Computed values

formula	space group	expt.	functional	mean atomic volume [Å³/atom]
Al3InGa2Te4S4	Pm	-	PBE	26.1
HfPt2SeS4Te	Cm	-	PBE+D3(BJ)	21.0
TaZrNb2W2	Pmma	-	PBEsol	18.2
ordered Sn0.5Si0.5	I-4m2	-	SevenNet-0 (machine-learned potential)	22.2
rutile VO2	P42/mnm	volume = 9.77 Å³/atom (diffraction)	PBE	10.0
Ga3AlB2P6	Cm	-	r²SCAN	17.2
1T-TaS2	-	TaS2 (Fmm2): volume = 35.06 Å³/atom (diffraction)	r2SCAN+D3(BJ)	19.3
Ni3Sn4	C2/m	volume = 17.86 Å³/atom (diffraction)	MACE-MPA-0 (machine-learned potential)	18.3
TiVGe2Si2	F222	-	MACE-MPA-0 (machine-learned potential)	14.3
Cd2Hg2MgZn3Se8	Cm	-	PBE	27.1
2H-AlP	-	-	PET-MAD-S 1.6+D3(BJ) (machine-learned potential)	20.3
BaSr3Si8	R32	-	PBE	24.0
ZrMo2N3	Cmc21	-	r²SCAN	10.8
epsilon-FeSi	P213	-	SevenNet-0 (machine-learned potential)	11.0
In4AsPSb2	Pm	-	PBE	32.2
ZnS2	Pa-3	-	PBE	18.0
HfZrNb2O8	I-42m	-	PBEsol	10.6
ordered InAs0.25P0.75	P-43m	-	r2SCAN+rVV10	26.1
Nb4CN4	I4/m	-	PBE	11.8
L10 FeNi	P4/mmm	volume = 11.49 Å³/atom (diffraction)	MACE-MPA-0 (machine-learned potential)	11.4
Ca3La3Cd2	R-3m	-	PBEsol	31.3
Ta3NbS8	P-3m1	-	r2SCAN+D3(BJ)	19.4
NbMo2	P-3m1	-	PBE	16.4
antifluorite Li2Se	-	volume = 18.05 Å³/atom (diffraction)	MACE-MPA-0 (machine-learned potential)	18.5
In5AlAs2Sb4	Pm	-	PBE	33.0
TiVSi4	P21/m	-	PBE	13.8
La2Pt3AuSnSi3	P1	-	PET-OMat-S (machine-learned potential)	20.5
ordered Zn0.2Cd0.8Se	Cm	-	TPSS	28.3
In2GaAl3As6	Cm	-	PET-OMat-S (machine-learned potential)	25.5
MgSnN2	P3m1	-	SCAN	14.0
HfZr2CN2	Fmm2	-	PET-OMat-S (machine-learned potential)	12.3
normal spinel Zn2SnO4	Fd-3m	-	rigid-ion Morse (force field)	11.2